First-principles data

rSCAN gives HfWN2 (space group No. 187) an atomic volume of 10.8 Å^3/atom. GFN1-xTB (tight binding) gives Pb6SeTe5 (space group No. 164) (uniaxial strain ε = +1% along [11-20]) an atomic volume of 29.5 Å^3/atom. r2SCAN+D3(BJ) gives Pt4S3Se4Te (space group No. 8) an atomic volume of 20.8 Å^3/atom. GGA-PBEsol predicts that MnFe4Pd5 (space group No. 10) has an atomic volume of 13.4 Å^3/atom. GGA-PBE gives CuInF4 (space group No. 65) an atomic volume of 14.6 Å^3/atom. rev-vdW-DF2 predicts that Co2SSe (space group No. 156) has an atomic volume of 16.5 Å^3/atom. optB86b-vdW predicts that HfSiC2 (space group No. 186) has an atomic volume of 13.1 Å^3/atom. PET-OMat-S (machine-learned potential) predicts that LiAuCl2 (space group No. 156) has an atomic volume of 23.7 Å^3/atom. r2SCAN+rVV10 predicts that BaMg4Si3 (space group No. 123) has an atomic volume of 22.7 Å^3/atom. As measured, it has a volume of 22.90 Å³/atom (293 K, diffraction). PBE+D3(BJ) predicts that TaMoS4 (space group P-6m2) (-2.4% biaxial strain in the (0001) plane) has an atomic volume of 17.3 Å^3/atom. GGA-PBEsol predicts that NbW3Mo2 (space group No. 38) (uniaxial strain ε = +2.25% along [010]) has an atomic volume of 16.0 Å^3/atom. r²SCAN predicts that HfZrGe2O8 (space group No. 3) has an atomic volume of 12.2 Å^3/atom. PET-OMAD-S (machine-learned potential) predicts that beta-SiC has an atomic volume of 10.3 Å^3/atom. Experimentally, it has a volume of 10.35 Å³/atom (diffraction). GGA-PBEsol gives FeCoPdNi (space group Pmmm) an atomic volume of 11.8 Å^3/atom. MACE-MPA-0 (machine-learned potential) gives NaLuTi2O6 (space group Amm2) an atomic volume of 11.9 Å^3/atom. MACE-MPA-0 (machine-learned potential) predicts that BaCaTi2O6 (space group No. 25) (uniaxial strain ε = +4.5% along [010]) has an atomic volume of 12.9 Å^3/atom. GGA-PBE predicts that MgZnSe2 (space group No. 156) has an atomic volume of 25.3 Å^3/atom. GGA-PBEsol gives rock salt HfC (space group No. 225) ((001) plane strained biaxially by -1%) an atomic volume of 12.0 Å^3/atom. PBE+D3(BJ) gives wurtzite InSb an atomic volume of 35.5 Å^3/atom. When InSb (F-43m) is measured, the volume is 34.12 Å³/atom (diffraction). rVV10 gives B4N3P (space group No. 12) an atomic volume of 11.1 Å^3/atom. GGA-PBE predicts that Ca2CuSbO4 (space group No. 123) (under an applied pressure of 10 GPa) has an atomic volume of 12.7 Å^3/atom. vdW-DF-cx predicts that KCdSb (space group No. 129) has an atomic volume of 31.6 Å^3/atom. GGA-PBE gives AgBiSbCl (space group No. 160) (under an applied pressure of 1 GPa) an atomic volume of 33.6 Å^3/atom. r²SCAN predicts that B2 CoTi (space group Pm-3m) has an atomic volume of 13.3 Å^3/atom. GGA-PBE predicts that TiTaRuAg (space group No. 216) (under an applied pressure of 2 GPa) has an atomic volume of 16.3 Å^3/atom. MACE-MPA-0 (machine-learned potential) gives MgZnO2 (space group P3m1) (P3m1 order with 17% unlike pairs) an atomic volume of 12.3 Å^3/atom. GGA-PBE predicts that In2GaAlO6 (space group No. 187) ((0001) plane strained biaxially by -1.5%) has an atomic volume of 11.4 Å^3/atom. PBE+D3 gives alpha-PbO an atomic volume of 21.2 Å^3/atom. Experiment gives it a volume of 19.63 Å³/atom (78 K, diffraction). RPBE gives GaInN2 (space group R-3m) an atomic volume of 11.6 Å^3/atom. PET-OMAD-S (machine-learned potential) gives HfZr3O8 (space group No. 115) an atomic volume of 11.0 Å^3/atom. GGA-PBE predicts that FeMn2Sn (space group No. 225) has an atomic volume of 14.5 Å^3/atom. PET-OMAD-S (machine-learned potential) predicts that GaAlO3 (space group R32) has an atomic volume of 9.1 Å^3/atom.